Computed values

According to DFT-PBEsol, GeSc2SeTe3 (Imm2) ([010] axis strained uniaxially by +0.8%) (remark: doubtful: the gap is so narrow that the bands may be crossed or inverted) has a calculated VBM–CBM gap of 0.12 eV.

According to HSE06@PBE, SnGeSi4 (Imm2) (+1% equibiaxial strain in (001)) has a calculated VBM–CBM gap of 0.79 eV.

At the DFT-HSE06 level, a two-dimensional (2D) nanosheet of CdO (using the SnO cell parameters) shows a calculated VBM–CBM gap of 1.37 eV.

At the HSE06@PBE level, SeS2 (C2) (at 2 gigapascals) shows a calculated VBM–CBM gap of 1.75 eV.

At the DFT-HSE06 level, a two-dimensional (2D) nanosheet of Bi2PbTe4 shows a calculated VBM–CBM gap of 1.44 eV.

According to GW (G₀W₀@PBE), diamond (C) ([001] axis strained uniaxially by +1.5%) has a calculated VBM–CBM gap of 5.29 eV. Experiment gives unstrained C (diamond, Fd-3m) a band gap of 5.5 eV (298 K).

At the HSE06@PBE level, Na3Cl2Br (I4/mmm) (+1% equibiaxial strain in (110)) shows a calculated VBM–CBM gap of 5.82 eV.

According to HSE06@PBE, ordered W0.5Mo0.5O3 (P4/n) has a calculated VBM–CBM gap of 2.16 eV.

According to DFT-PBE, ordered Ge0.2Si0.8C (P3m1) (using the SnSi4C5 cell parameters) has a calculated VBM–CBM gap of 1.87 eV.

According to HSEsol, GeTiO4 (P63mc) has a calculated VBM–CBM gap of 6.07 eV.

At the DFT-HSE06 level, CdPbSe2 (P-6m2) shows a calculated VBM–CBM gap of 0.00 eV.

At the BLYP level, full-Heusler Ga2IrLi (+1.5% equibiaxial strain in (001)) shows a calculated VBM–CBM gap of 0.00 eV. Experimentally, unstrained Ga2IrLi (Fm-3m) has a band gap of 0 eV (a metal, no gap).

According to DFT-PBEsol, Sn2PF (Pmn21) has a calculated VBM–CBM gap of 0.44 eV.

At the DFT-r2SCAN level, PbZnNa2O4 (C2221) shows a calculated VBM–CBM gap of 1.19 eV.

At the DFT-HSE06 level, Tl3As5O9 (P31m) shows a calculated VBM–CBM gap of 4.10 eV.

According to DFT-HSE06, ordered Si0.5Ge0.5O2 (Cmmm) has a calculated VBM–CBM gap of 4.70 eV.

According to mBJ, ordered Zn0.5Cd0.5Ga2O4 (F-43m) has a calculated VBM–CBM gap of 4.06 eV.

According to PBE0, wurtzite InN (P63mc) has a calculated VBM–CBM gap of 1.09 eV. Measurements on InN (P63mc) find a band gap of 0.7 eV (approximate).

At the DFT-PBEsol level, ordered Hf0.25Zr0.5Ti0.25O2 (Pmm2) shows a calculated VBM–CBM gap of 1.75 eV.

At the DFT-HSE06 level, a two-dimensional (2D) nanosheet of ordered Sn0.5Ge0.5Bi2Te4 shows a calculated VBM–CBM gap of 0.98 eV.

According to DFT (LDA), ZnSn4Se5 (I4/mmm) (at 1 gigapascals) has a calculated VBM–CBM gap of 0.00 eV.

At the DFT-PBEsol level, V2Nb4C3N3 (P3m1) (+2% equibiaxial strain in (11-20)) shows a calculated VBM–CBM gap of 0.00 eV.

At the HSE06@PBE level, ordered InGa0.5Al0.5S3 (Cm) shows a calculated VBM–CBM gap of 2.00 eV.

At the r2SCAN+rVV10 level, NbInBa2O6 (P4/mmm) shows a calculated VBM–CBM gap of 0.38 eV.